First-principles data

r2SCAN run on monoclinic Hg3 Mg2 O6 Zn1 (C2/m, no. 12) finished: bulk modulus = 111 GPa
HSE06 run on orthorhombic Ca1 Se3 Sr2 (Cmcm, no. 63), strained +3.38% in shear between [001] and [010] finished: mean distance to the nearest neighbour = 3.039 Å, shortest distance from Se to its first shell of neighbours = 3.006 Å, longest distance from Se to its first shell of neighbours = 3.173 Å
vdW-DF-cx run on tetragonal Bi4 Br2 Ru1 (I4/m, no. 87) (remark: doubtful: the cell's symmetry or starting geometry may have kept it from a lower structure) finished: hole mass (harmonic mean over directions) = 2.500 m_e
PBEsol+SOC run on trigonal B2 Ba1 Be2 F2 Ni1 O6 (P3̄, no. 147) finished: largest spin moment on one atom = 1.591 μB, largest orbital moment on one atom, in size = 0.132 μB
HSE06 run on gamma-TeO2 (P212121) finished: longest distance from O to its first shell of neighbours = 2.070 Å
r2SCAN run on rhombohedral Mo1 O6 Ta1 V2 (R3, no. 146), under biaxial strain of -1.6% in the (0001) plane (remark: doubtful) finished: density of states within about 0.2 eV of the Fermi level = 0.408 states/eV per atom, spin polarisation near the Fermi level = 99.90 %, largest spin moment on one atom = 1.888 μB, energy relative to the unstrained cell = -12.61 meV/atom, mean in-plane stress, positive in tension = -2.918 GPa
r2SCAN+D3(BJ) run on monoclinic C₇H₃F₂N (P2₁/m, no. 11), at 3 GPa finished: calculated band gap = 3.30 eV
vdW-DF-cx run on orthorhombic Ga1 N1 O1 Zn1 (Pca2₁, no. 29) finished: calculated band gap = 1.39 eV
evGW0@PBEsol run on trigonal Hf1 Pt1 S8 Sn2 (P3m1, no. 156), under biaxial strain of +3.6% in the (0001) plane finished: calculated band gap = 1.21 eV
rev-vdW-DF2 run on monoclinic O4 S1 Te1 (C2/c, no. 15), at 4 GPa finished: calculated band gap = 2.38 eV
optB88-vdW run on trigonal Pt2 Se6 Te1 (P3̄1m, no. 162) (remark: doubtful: it relaxed to a cell whose proportions differ from the given one's by over 8%; without LO-TO splitting) finished: highest zone-center phonon = 203 cm⁻¹
PET-OMat-S (machine-learned potential) run on monoclinic Ag2 Bi1 Ga1 Se4 (C2/m, no. 12) finished: volume = 22.9 Å³ per atom
SOGGA11 run on WCoPt2 (I4/mmm), no spin (remark: doubtful: it includes the strain energy of another functional's geometry) finished: energy relative to the ferromagnetic start = 6.83 meV per Co atom
r2SCAN+D4 run on orthorhombic Ag5 Cl2 P1 S4 (Amm2, no. 38) finished: volume = 21.1 Å³ per atom; vs experiment: volume 21.53 Å³/atom (diffraction)
PET-MAD-S 1.6 (machine-learned potential) run on Mg2LaInSi (I4mm) (remark: without LO-TO splitting) finished: highest zone-center phonon = 307 cm⁻¹
vdW-DF2 run on tetragonal Ag1 Ru1 (P4/mmm, no. 123) finished: density of states within about 0.2 eV of the Fermi level = 1.615 states/eV per atom, mean Fermi velocity = 3.198 10⁵ m/s, largest spin moment on one atom = 0.001 μB